Simulation summary

| formula | space group | system | observed | method | result |
|---|---|---|---|---|---|
| HgI2 | R-3m | - | HgI2 (P42/nmc): band gap = 2.13 eV (300 K) | hybrid DFT (HSE06) | calculated VBM–CBM gap 2.55 eV |
| KTaS3 | Cmc21 | - | - | hybrid DFT (HSE06) | calculated min. direct gap 0.97 eV |
| Mg5CdS6 | Cm | - | - | r2SCANh | atomic volume 23.0 Å^3/atom |
| CsBaI3 | R-3 | - | - | DFT (PBE) | formation enthalpy -1.73 eV atom⁻¹ |
| Mn6FeOsIr2 | I41md | - | - | DFT (r2SCAN) | ρ_calc 11.72 g/cm^3; energy relative to competing phases 46 meV/atom; cohesive energy (E_coh) 4.88 eV atom⁻¹; Fermi-level density of states 0.49 per eV per atom |
| LaTiO2N | Pnma | - | - | DFT (PBE) | net magnetic moment μ 0.00 μB/atom |
| CsPrTe2 | R-3m | - | - | DFT (PBE) | formation enthalpy -1.16 eV atom⁻¹ |
| Cs2Pd3ZrF12 | R-3m | - | - | DFT (r2SCAN) | ρ_calc 4.40 g/cm^3; energy relative to competing phases 73 meV/atom; cohesive energy (E_coh) 4.15 eV atom⁻¹ |
| Cs2CoCrS4 | C2/m | - | - | r2SCAN+rVV10, by a search for non-collinear orders | net moment μ_net with unconstrained spin directions 0.00 μB per formula unit |
| HgAu2S4 | P-1 | - | - | hybrid DFT (HSE06) | calculated VBM–CBM gap 0.26 eV |
| 2H-SiC | P63mc | - | volume = 10.34 Å³/atom (diffraction) | DFT (PBE) | atomic volume 10.5 Å^3/atom |
| AlCrO3 | C2/m | double counting: following, kelvin: 600 | - | PBEsol+DMFT at 600 K | magnetic-ion character at the poorer band edge in DMFT, set to 0 if gapless or if a wide band determines the gap 82 %; average long-lived magnetic moment of the Cr atoms from DMFT 2.9 Bohr magnetons |